Computed values

Calculations on tetragonal ZrPt7 in I4/mmm, no. 139 with r2SCAN yield a formation energy per atom of -0.6 eV atom⁻¹.
Calculations on triclinic C16H2Br2F10N4 in P-1, no. 2 (at a pressure of 2 GPa) with rVV10 (remark: doubtful) yield an average electron effective mass of 4.66 m0.
Calculations on trigonal Pt3AgCu4In4 in P3m1, no. 156 (using the Ni3AgCu4In4 cell parameters) with r2SCAN yield an average DOS within approximately ±0.4 eV of the Fermi level of 0.280 states/eV per atom.
With r2SCAN, we obtain for orthorhombic HfCuPb in Pnma, no. 62 a lattice parameter along the a axis of 6.868 angstrom, a b-axis length of 4.000 angstrom, a unit-cell edge length c of 8.451 angstrom, a volumetric mass density of 12.85 g/cm³, a mean nearest-neighbor separation of 2.685 angstrom and a minimum first-shell distance around Hf of 2.795 angstrom.
Calculations on tetragonal Na5HCl4 in I4/mmm, no. 139 with HSE06 yield a computed energy gap of 4.8 eV.
Calculations on trigonal CaPbTeO6 in P312, no. 149 with LDA yield a direction-averaged hole mass m_h (harmonic mean) of 3.883 m0.
Calculations on bromellite (BeO) (-3.6% strain along the [1-100] axis, no transverse cell relaxation) with MS1 yield a direction-averaged hole mass m_h (harmonic mean) of 1.086 m0, a ΔE vs. the undeformed cell of 14.00 meV atom⁻¹ and an axial stress under uniaxial loading (tensile positive) of -17.83 GPa.
With PBEsol, we obtain for cubic NiCu in Pm-3m, no. 221 a cell volume per atom of 11 A^3/atom.
With r2SCAN, we obtain for Au2AgIn2Sn in R3m (-3.6% biaxial strain in the (0001) plane, other dimensions held) a mean nearest-neighbor separation of 2.725 angstrom, a minimum first-shell distance around Sn of 2.730 angstrom and a longest Sn bond length in the first coordination shell of 3.294 angstrom.
Calculations on orthorhombic SrCd2YTe4 in Imma, no. 74 (Imma ordering, 62% unlike pairs) with r²SCAN+D3(BJ)-ATM+SOC yield an average DOS within approximately ±0.4 eV of the Fermi level of 0.417 states/eV per atom.
Calculations on orthorhombic Co2B in Pnma, no. 62 with PBEsol yield a net magnetization of 0.4 Bohr magnetons per atom. Experiment gives Co2B (I4/mcm) a saturation moment per atom of 0.5222 μB (single crystal, easy-axis spontaneous magnetization from Arrott-Belov plots).
With SevenNet-l3i5 (machine-learned potential), we obtain for rhombohedral CaInSbSe in R3m, no. 160 (remark: without LO-TO splitting) a highest-frequency Γ mode without LO–TO splitting of 190 cm⁻¹.
With PET-OMat-S (machine-learned potential), we obtain for B20 CoGe in P2_13, no. 198 (-0.75% (111) biaxial strain) a cell volume per atom of 12 A^3/atom.
With r2SCAN, we obtain for monoclinic Ir3Se2Te4 in C2/m, no. 12 (under uniaxial strain of +1.5% in the [100] direction) a lattice parameter along the a axis of 19.87 angstrom, a b-axis length of 3.929 angstrom, a unit-cell edge length c of 5.247 angstrom, a volumetric mass density of 10.10 g/cm³, a mean nearest-neighbor separation of 2.584 angstrom and a minimum first-shell distance around Te of 2.611 angstrom.
Calculations on tetragonal Mn2IrCo2PdGa2 in P-4m2, no. 115 (at a pressure of 4 GPa) with LDA yield a net magnetization of 1.1 Bohr magnetons per atom.
With r2SCAN, we obtain for CuNiCo2O4 in P2/m an average DOS within approximately ±0.2 eV of the Fermi level of 0.308 states/eV per atom.
Calculations on pyrite-type SiN2 (under uniaxial strain of -1.2% in the [001] direction) with GFN1-xTB (tight binding) yield a cell volume per atom of 8 A^3/atom.
Calculations on tetragonal MnN in I4/mmm, no. 139 with TM yield an average DOS within approximately ±0.4 eV of the Fermi level of 0.400 states/eV per atom and a largest on-site spin moment of 3.208 μB. Experimentally, MnN (θ, tetragonally distorted rocksalt, I4/mmm) has an ordered moment of 3.3 μB (for Mn, 298 K, neutron powder diffraction).
With SOGGA, we obtain for Ca2CoWO6 in P21/c (spins alternating (001) planes) a net magnetization of 0.0 Bohr magnetons per atom.
With PET-OMat-S (machine-learned potential), we obtain for orthorhombic Pt6Ni5Si in Cmmm, no. 65 a bulk elastic modulus of 216 GPa.
Calculations on rhombohedral CsNaInBi in R3m, no. 160 with r2SCAN yield a cell volume per atom of 42 A^3/atom.
With vdW-DF2, we obtain for cubic MoMnFeZn in F-43m, no. 216 (-4.5% (001) biaxial strain) an average DOS within approximately ±0.2 eV of the Fermi level of 1.082 states/eV per atom, an avg. Fermi velocity v_F of 2.196 10⁵ m/s, a spin polarization near the Fermi level of -49.86 %, a largest on-site spin moment of 1.137 μB, a magnetocrystalline anisotropy energy (MAE, easy axis positive) of 0.129 meV atom⁻¹ and a uniaxial magnetocrystalline anisotropy constant K_u (positive for easy axis) of 1.680 MJ/m³.
Calculations on rhombohedral CH6BF4N3 in R3m, no. 160 (at a pressure of 4 GPa) with HISS yield an average electron effective mass of 1.83 m0.
Calculations on trigonal PdAgB2F8 in P-3m1, no. 164 with mBEEF yield an average DOS within approximately ±0.4 eV of the Fermi level of 0.487 states/eV per atom.